Computed values

With revPBE, we obtain for AgVLu (Fmm2) (keeping the LuVCd lattice) a density of states within about 0.4 eV of the Fermi level of 0.919 states/eV per atom and a largest spin moment on one atom of 2.720 μB.

With DFT-PBEsol, we obtain for ScInAl2N4 (P-42m) a shear modulus (Hill average) of 69.06 GPa, a Young's modulus (Hill average) of 182.2 GPa, an elastic constant C11 of 214.6 GPa, an elastic constant C12 of 140.6 GPa and an elastic constant C13 of 141.0 GPa.

With DFT-r2SCAN, we obtain for Bi2Sn4Cu5Au (Cm) ((001) biaxial strain, ε = -2.25%) a longest distance from Au to its first shell of neighbours of 2.996 Å and a strain normal to the (001) plane of 1.972 %.

Calculations on NbW3S8 (Pm) with rev-vdW-DF2 yield a density of states within about 0.4 eV of the Fermi level of 0.394 states/eV per atom.

Calculations on TaGaCGe (P3m1) ((0001) biaxial strain, ε = +2%) with DFT-PBE yield a volume of 17.9 Å³ per atom.

Calculations on PtNiCo2Ge2Si2 (P4mm) with DFT-PBEsol yield a net magnetic moment of 0.01 μB per atom.

With GW (G₀W₀@PBE), we obtain for MgNaAs (P4/nmm) (-1.5% axial strain in the [100] direction) a calculated band gap of 1.84 eV.

With DFT (LDA), we obtain for ordered Sn0.5Ge0.5S2 (P2/m) (+2.25% [010]/[001] shear strain) a calculated band gap of 0.50 eV.

With HSE06@PBE, we obtain for GaAl3N4 (Cm) (-2.25% biaxial strain in the (001) plane, other dimensions held) a calculated smallest direct gap of 5.248 eV. As measured, Al0.75Ga0.25N (alloy, wurtzite, P63mc) has a band gap of 5.25 eV (film, 300 K, deep-UV photoluminescence).

Calculations on ordered In0.625Ga0.375Te (C2) with PET-OMAD-S (machine-learned potential) yield a bulk modulus of 24 GPa.

Calculations on VZrSi2 (Pmc2_1) (keeping the ZrTiSi2 lattice) with DFT-PBEsol yield a mean distance to the nearest neighbour of 2.523 Å and a mean distance from the V site to its 7 nearest neighbours of 2.687 Å.

With HSE06@PBE, we obtain for 2H-SiC (P6_3mc) (-0.5% axial strain in the [0001] direction) a calculated band gap of 3.25 eV. Measurements on unstrained SiC (2H, P63mc) find a band gap of 3.3 eV (indirect).

Calculations on Sn2Co3 (R-3m) with DFT-PBEsol yield a lattice constant a of 5.211 Å, a lattice constant c of 18.74 Å, a density of 9.365 g/cm³, a mean distance to the nearest neighbour of 2.552 Å, a shortest distance from Co to its first shell of neighbours of 2.525 Å and a longest distance from Co to its first shell of neighbours of 2.678 Å.

With r2SCAN+rVV10, we obtain for W2As3 (C2/m) (-0.8% axial strain in the [100] direction) a density of states within about 0.2 eV of the Fermi level of 0.339 states/eV per atom.

With revPBE+D3(BJ), we obtain for HgCdSeTe (Pmm2) ((001) biaxial strain, ε = -2%) a calculated band gap of 0.00 eV.

With EAM (force field), we obtain for Bh CoPt (P-6m2) a volume of 12.7 Å³ per atom. Measurements on CoPt (P4/mmm) find a volume of 13.34 Å³/atom (diffraction).

With DFT (LDA), we obtain for AuCu3-type ScIn3 (Pm-3m) (-3.6% uniaxial strain along [111], other dimensions held) a density of states within about 0.2 eV of the Fermi level of 0.488 states/eV per atom.

With DFT-PBEsol, we obtain for HfSn2GeSi2N8 (Cm) (+0.8% axial strain in the [001] direction) a volume of 11.1 Å³ per atom.

With DFT-PBEsol, we obtain for Al3ScO6 (R-3) a volume of 10.1 Å³ per atom.

With DFT-PBEsol, we obtain for monoclinic BaBiO3 (C2/m) (remark: doubtful) a density of states within about 0.2 eV of the Fermi level of 0.045 states/eV per atom.

With DFT-r2SCAN, we obtain for HfTiPb2O6 (P4/mmm) a lattice constant a of 4.049 Å, a lattice constant c of 8.017 Å, a density of 9.310 g/cm³ and a mean distance to the nearest neighbour of 2.145 Å.

Calculations on La2WMoN6 (Pmm2) (at 2.5 GPa) with DFT-PBE yield a density of states within about 0.2 eV of the Fermi level of 0.090 states/eV per atom.

With DFT-PBE, we obtain for Pb7S2Se5 (R-3m) a volume of 29.2 Å³ per atom.

With DFT-PBEsol, we obtain for SrCa2P2O8 (R-3m) a mean electron effective mass of 1.36 electron masses.